Simulation summary

## 2H-WTe2 (P63/mmc), sheet, 3 layers
rSCAN results
electron affinity: 3.8 eV

## wurtzite BN(11-20) surface, film thickness 6.4 Å
PBEsol results
electron affinity: 3.0 eV
experimental value: BN (cubic, F-43m): electron affinity = -0.3 eV

## GaAl2P3(010) surface (No. 44), film thickness 11.6 Å
HSE06@PBE results
electron affinity: 4.1 eV

## AgInS2(010) surface (No. 33), film thickness 8.2 Å
PBEsol results
electron affinity: 4.6 eV

## m-ZrO2(001) surface, film thickness 5.3 Å
LDA results
electron affinity: 3.6 eV
experimental value: ZrO2 (phase not stated): electron affinity = 2.4 eV

## orthorhombic ZnGeN2(100) surface, film thickness 13.6 Å
HSE06@PBE results
electron affinity: 4.1 eV

## 2H-WS2 (P63/mmc), sheet, 2 layers
LDA results
electron affinity: 4.3 eV
experimental value: WS2 (R3m): electron affinity = 3.62 eV (film, 1 layer, inverse photoemission with UPS)

## WMo2S6 (No. 8), isolated sheet, 1L nanosheet
PBE+D3(BJ) results
electron affinity: 4.0 eV